BEEF-vdW run on rhombohedral AlCo3Ag [R3m] finished: cell volume per atom = 13.2 Å³ per atom
DFT (PBEsol) run on rhombohedral strontium orthovanadate [R-3m], (0001) in-plane biaxial strain of +3% finished: cell volume per atom = 14.4 Å³ per atom; vs experiment: unstrained Sr3V2O8 (R-3m): volume = 14.10 Å³/atom (diffraction)
PET-OMat-S (machine-learned potential) run on cubic ZrRuCoAl [F-43m] finished: cell volume per atom = 14.7 Å³ per atom
HSE06 hybrid DFT run on tetragonal BeFe2Si [P4/mmm] (remark: doubtful: it relaxed to a cell whose proportions differ from the given one's by over 8%) finished: cell volume per atom = 11.2 Å³ per atom
TM run on hexagonal Mg6MnAs2 [P-62m] finished: cell volume per atom = 19.5 Å³ per atom
r2SCAN meta-GGA run on rhombohedral SrLa2SnO6 [R3] finished: cell volume per atom = 15.8 Å³ per atom
SOGGA run on cubic Ir3GaC [Pm-3m] finished: cell volume per atom = 13.2 Å³ per atom
r2SCAN meta-GGA run on CrPt3 [P63/mmc] (remark: doubtful) finished: cell volume per atom = 15.0 Å³ per atom; vs experiment: CrPt3 (Pm-3m): volume = 14.52 Å³/atom (diffraction)